First-principles data

crystal; space group; system; functional; cell volume per atom [Å³/atom]; measured
AlGaP₂Te₆Se₂; P1, No. 1; -; hybrid DFT (HSE06); 32; -
La₂ZnIn₃; Cm, No. 8; -; DFT (PBEsol); 26; -
bismuth selenide; P2₁/m, No. 11; -; r2SCAN+SOC; 32; Bi2Se3 (R-3m): volume 28.38 Å³/atom (diffraction)
Cs2LiIrCl6; Fm-3m; -; DFT (r2SCAN); 26; -
Ti₄C₃N; Cmmm, No. 65; -; DFT (PBEsol); 10; -
TiSiC₂; P3m1, No. 156; -; DFT (r2SCAN); 12; -
Ba₃AlN₃; P6₃/m, No. 176; -; DFT (r2SCAN); 23; -
Hf₃NbCN₃; P4/mmm, No. 123; -; MACE-MPA-0 (machine-learned potential); 12; -
B₂AsN; P4̄m2, No. 115; -; DFT (r2SCAN); 10; -
V₆IrAu; Pm3̄, No. 200; -; DFT (PBEsol); 14; -
ScPt₂Zn₃; P6/mmm, No. 191; -; DFT (PBEsol); 16; -
YNi₄Ge; Cmmm, No. 65; -; hybrid DFT (HSE06); 14; -
tantalum phosphide; I4₁md, No. 109; -; TM; 16; -
SrGeN₂; I4̄2d, No. 122; -; r2SCAN+D3(BJ); 14; -
gallium arsenide; -; uniaxial strain ε = +1.5% along [001]; PET-OMat-S (machine-learned potential); 24; unstrained GaAs (F-43m): volume 22.59 Å³/atom (diffraction)
Ti₅TaAl₂C₄; P3̄m1, No. 164; -; DFT (r2SCAN); 13; -
InB5P3Sb3; P3m1; -; hybrid DFT (HSE06); 17; -
SrYZn₂Ga₂; P3̄m1, No. 164; -; DFT-LDA; 21; -
Li₅Ni; P6̄2m, No. 189; -; MACE-MPA-0 (machine-learned potential); 16; -
SrAl₂P₂; R3̄m, No. 166; -; DFT (PBEsol); 22; -
Ti₄Si₃GeS₄; I4̄2m, No. 121; -; OFR2; 15; -
La3YO; Pm-3m; -; r2SCAN+SOC; 28; -
In₂Ga₂AsP₃; Pm, No. 6; -; hybrid DFT (HSE06); 24; -
NiTi; P21/m; +2% uniaxial strain along [100]; DFT (PBEsol); 13; unstrained NiTi (P21/m): volume 13.69 Å³/atom (diffraction)